With HSE06, we obtain for triclinic Ba₂NaAgCu₂O₄ in P-1, No. 2 a theoretical largest gap near EF of 3.033 eV and a theoretical energy of the lowest unoccupied state relative to the highest occupied state of 3.033 eV. With PBE, we obtain for a neutral Se-site vacancy (site 2 of 3) in a sheet of GaSe (calculated in a cell of 36 atoms) a theoretical largest gap near EF of 1.386 eV and a theoretical energy of the lowest unoccupied state relative to the highest occupied state of 1.386 eV. Experimentally, undoped TiO2 (phase not stated) has a band gap of 3.2 eV. Calculations on F substituting for O in trigonal TiO₂ in P3₁21, No. 152 (1 out of 18) with LDA yield a theoretical largest gap near EF of 3.257 eV and a theoretical energy of the lowest unoccupied state relative to the highest occupied state of 0.000 eV. Experiment gives undoped MgZn3Te4 (alloy, F-43m) a band gap of 2.4 eV (UV-vis-NIR transmittance). Calculations on Ga substituting for Zn in cubic MgZn₃Te₄ in P-43m, No. 215 (8.33% Ga substitution) with PBE yield a theoretical largest gap near EF of 0.875 eV and a theoretical energy of the lowest unoccupied state relative to the highest occupied state of 0.000 eV. As measured, undoped InGaZnO4 (R-3m) has a band gap of 3.5 eV (single crystal). Calculations on a neutral Ga-site vacancy in rhombohedral InGaZnO₄ in R3m, No. 160 (calculated in a cell of 28 atoms) with WC yield a theoretical largest gap near EF of 1.364 eV and a theoretical energy of the lowest unoccupied state relative to the highest occupied state of 0.000 eV. Calculations on a neutral O-site vacancy (site 1 of 6) in trigonal MgZn₅O₆ in P3m1, No. 156 (calculated in a cell of 36 atoms) with r2SCAN yield a theoretical largest gap near EF of 1.039 eV and a theoretical energy of the lowest unoccupied state relative to the highest occupied state of 1.039 eV. In the lab, GaAl3O6 (alloy, R-3c) shows a band gap of 7.88 eV (film, XPS energy-loss onset). With PBEsol, we obtain for rhombohedral GaAl₃O₆ in R3, No. 146 a theoretical largest gap near EF of 4.353 eV and a theoretical energy of the lowest unoccupied state relative to the highest occupied state of 4.353 eV. When WSSe (P3m1) is measured, the optical gap is 1.89 eV (film, 1 layer, 4 K, reflectance contrast and photoluminescence). With HSE06, we obtain for 2H-WSSe in P6₃mc, No. 186 a theoretical largest gap near EF of 1.387 eV and a theoretical energy of the lowest unoccupied state relative to the highest occupied state of 1.387 eV. Measurements on Cs2PtI6 (Fm-3m) find a band gap of 1.3 eV (powder, experimental gap). With HSEsol, we obtain for vacancy-ordered double perovskite Cs₂PtI₆ a theoretical largest gap near EF of 1.148 eV and a theoretical energy of the lowest unoccupied state relative to the highest occupied state of 1.148 eV. Calculations on a neutral Se-on-Te antisite (site 2 of 4) in monoclinic SnGe₄SeTe₄ in Cm, No. 8 (calculated in a cell of 30 atoms) with rVV10 (remark: doubtful: the k-points may have missed a band edge, or a crossing of bands) yield a theoretical largest gap near EF of 0.730 eV and a theoretical energy of the lowest unoccupied state relative to the highest occupied state of 0.730 eV. Calculations on a neutral Mg-site vacancy in trigonal MgCdSSe in P3m1, No. 156 (calculated in a cell of 36 atoms) with PBE yield a theoretical largest gap near EF of 1.564 eV and a theoretical energy of the lowest unoccupied state relative to the highest occupied state of 0.000 eV. With HSE06@PBE, we obtain for P substituting for S in a sheet of MoSSe (12.5% P) a theoretical largest gap near EF of 1.476 eV, a theoretical energy of the lowest unoccupied state relative to the highest occupied state of 0.363 eV, a net spin magnetization integrated over the cell of 0.997 μB and a largest on-site spin moment of 0.136 μB. With PBEsol, we obtain for La substituting for Sc in orthorhombic ScTaO₄ in Pnc2, No. 30 (1 out of 4) a theoretical largest gap near EF of 3.448 eV and a theoretical energy of the lowest unoccupied state relative to the highest occupied state of 3.448 eV. Calculations on tetragonal HfZrGeTiO₈ in I-4, No. 82 with HSEsol yield a theoretical largest gap near EF of 4.886 eV and a theoretical energy of the lowest unoccupied state relative to the highest occupied state of 4.886 eV. Experimentally, Mo2Se3Te (alloy, P63/mmc) has an optical gap of 1.42 eV (1 layer, photoluminescence peak). With LDA, we obtain for a neutral interstitial Cu atom in trigonal Mo₂Se₃Te in P3m1, No. 156 (calculated in a cell of 24 atoms) a theoretical largest gap near EF of 0.203 eV and a theoretical energy of the lowest unoccupied state relative to the highest occupied state of 0.000 eV. Calculations on N substituting for O (next to 4 Y) in Y3ScO6 in P3m1 (1 in 18) with HSEsol yield a theoretical largest gap near EF of 2.737 eV, a theoretical energy of the lowest unoccupied state relative to the highest occupied state of 1.928 eV, a net spin magnetization integrated over the cell of 1 μB and a largest on-site spin moment of 0.517 μB. With PBEsol, we obtain for Au substituting for Mg (site 1 of 2) in orthorhombic CaMg₃H₈ in Immm, No. 71 (1 out of 6) (remark: doubtful: it relaxed to a cell whose proportions differ from the given one's by over 8%) a theoretical largest gap near EF of 0.613 eV and a theoretical energy of the lowest unoccupied state relative to the highest occupied state of 0.000 eV. With TASK, we obtain for a neutral native C interstitial in rhombohedral Ga₄C₃ in R-3m, No. 166 (calculated in a cell of 28 atoms) a theoretical largest gap near EF of 0.404 eV and a theoretical energy of the lowest unoccupied state relative to the highest occupied state of 0.000 eV. With PBE0@PBE, we obtain for Ga4Se3S in P3m1 a theoretical largest gap near EF of 2.435 eV and a theoretical energy of the lowest unoccupied state relative to the highest occupied state of 2.435 eV. With r2SCAN+D3(BJ)-ATM, we obtain for O substituting for N (site 2 of 6) in monoclinic InScN₂ in Cm, No. 8 (1 out of 18) a theoretical largest gap near EF of 1.932 eV and a theoretical energy of the lowest unoccupied state relative to the highest occupied state of 0.000 eV. With r2SCAN, we obtain for a neutral Zn-site vacancy in orthorhombic CdZnO₂ in Pmm2, No. 25 (+1% biaxial strain in the (100) plane of the ordered structure, 32-atom supercell) a theoretical largest gap near EF of 0.559 eV and a theoretical energy of the lowest unoccupied state relative to the highest occupied state of 0.000 eV. With PBE, we obtain for a neutral Zr-site vacancy in a sheet of HfZr₂S₆ (calculated in a cell of 27 atoms) a theoretical largest gap near EF of 1.399 eV and a theoretical energy of the lowest unoccupied state relative to the highest occupied state of 1.399 eV. With HSE06@PBE, we obtain for a neutral Sn-on-Si antisite (next to 4 Si) in cubic SnSi₇ in P-43m, No. 215 (calculated in a cell of 32 atoms) a theoretical largest gap near EF of 0.701 eV and a theoretical energy of the lowest unoccupied state relative to the highest occupied state of 0.701 eV. Calculations on a neutral Cd-site vacancy in tetragonal Mg₂CdO₃ in I4/mmm, No. 139 (calculated in a cell of 30 atoms) with PBEsol (remark: doubtful: the moment doesn't fit the electron count, so bands are partly filled on this k-mesh) yield a theoretical largest gap near EF of 1.903 eV and a theoretical energy of the lowest unoccupied state relative to the highest occupied state of 0.000 eV.